Simulation summary

crystal & symmetry & case & experiment & functional & remark & calculated band gap E$_{g}$ [eV] \\
\hline
Na$_{5}$SrCaP$_{3}$ & I$\bar{4}$m2 & - & - & HSE06@PBE & - & 1.27 \\
L11 PtCu & R-3m & (11-20) surface, 6.8 Å film & - & DFT (LDA) & - & 0.00 \\
half-Heusler TiNiGe & F-43m & - & - & PBE0 & - & 1.55 \\
Ga2SeS & R3m & - & - & HSE06@PBE & - & 1.69 \\
In$_{2}$GaBAl$_{4}$N$_{8}$ & Cm & - & - & HSE06@PBE & - & 3.18 \\
TaSiAs & P4/nmm & - & - & DFT-r2SCAN & - & 0.00 \\
orthorhombic GeS & Pnma & sheet, 1 layer & GeS (Pnma): band gap = 1.6 eV (nanostructure, 60 layers, absorption edge) & PBE0@PBE & - & 2.94 \\
GaS & R3m & two-dimensional (2D) nanosheet, 4-layer stack & GaS (3-layer polytype, R3m): band gap = 2.53 eV (nanostructure, optical) & DFT-r2SCAN & - & 2.01 \\
BaCo$_{2}$As$_{2}$O$_{8}$ & R$\bar{3}$ & - & - & DFT-PBE & - & 0.00 \\
PdTe$_{2}$ (11$\bar{2}$0) surface & P$\bar{3}$m1 & 6.1 Å thick & bulk PdTe2 (C6, P-3m1): band gap = 0 eV (a metal, no gap) & DFT-PBEsol & - & 0.00 \\
CdHg$_{4}$S$_{5}$ (100) surface & Imm2 & 8.3 Å thick & - & DFT-PBEsol & - & 0.87 \\
wurtzite GaP & P63mc & (11-20) surface, 5.8 Å film & GaP (wurtzite, P63mc): band gap = 2.13 eV (nanostructure, 4 K) & DFT-PBEsol & - & 1.06 \\
Tl$_{3}$Ga$_{3}$Se$_{5}$Te & Cm & - & - & r2SCAN+D3(BJ) & - & 0.52 \\
Si$_{3}$Ge$_{5}$ & P$\bar{4}$3m & - & - & GW (G₀W₀@PBE) & - & 0.96 \\
CoNiAl2 & P21 & (001) surface, 13.7 Å film & - & DFT-PBEsol & - & 0.00 \\
Ir & - & (111) film, about 11 Å thick & - & PW91 & - & 0.00 \\
cubic BaZrO$_{3}$ & Pm$\bar{3}$m & - & band gap = 5.3 eV (cubic perovskite) & DFT-PBEsol & - & 3.17 \\
Ga$_{2}$NP (11$\bar{2}$0) surface & P3m1 & 3.6 Å thick & - & vdW-DF2 & - & 2.17 \\
WMo$_{3}$Te$_{6}$S$_{2}$ & Pm & - & - & DFT-r2SCAN & - & 0.77 \\
rock-salt NaF (001) surface & Fm$\bar{3}$m & 7.0 Å thick & bulk NaF (Fm-3m): band gap = 11.0 eV & rSCAN & - & 6.45 \\
SnHfGeSiO$_{8}$ & Pm & - & - & DFT-HSE06 & - & 3.85 \\
MgCdSe$_{2}$ (11$\bar{2}$0) surface & P3m1 & 4.3 Å thick & - & HSE06@PBE & - & 3.38 \\
Li$_{4}$Cl$_{3}$F & Pm$\bar{3}$m & - & - & TASK & - & 8.79 \\
Cs2SnICl5 & I4mm & - & - & rSCAN & - & 2.01 \\
Cu$_{2}$IrOsO$_{6}$ & R$\bar{3}$ & - & - & DFT (LDA) & - & 0.00 \\
In$_{3}$Al$_{3}$Sb$_{5}$P & Cm & - & - & DFT-HSE06 & - & 1.40 \\
MoAl$_{12}$ (001) surface & Im$\bar{3}$ & 7.5 Å thick & - & DFT (LDA) & - & 0.00 \\
B20 RuSi & - & - & band gap = 0.26 eV (electrical transport) & DFT-HSE06 & doubtful: the step to a band edge, which was taken from another method's bands, may not hold here & 0.65 \\
alpha-GeSe & - & - & band gap = 1.1 eV (orthorhombic distorted rocksalt) & GW (G₀W₀@PBE) & - & 0.88 \\
SnSi$_{2}$Ge$_{3}$ (100) surface & Pmn2$_{1}$ & film thickness: 8.2 Å, termination: H & - & rev-vdW-DF2 & - & 1.23 \\
BP & - & two-dimensional (2D) nanosheet & - & SCAN & - & 1.14 \\
HfNbS4 & P2/m & sheet, 2 layers & - & PBE+D3(BJ) & - & 0.00 \\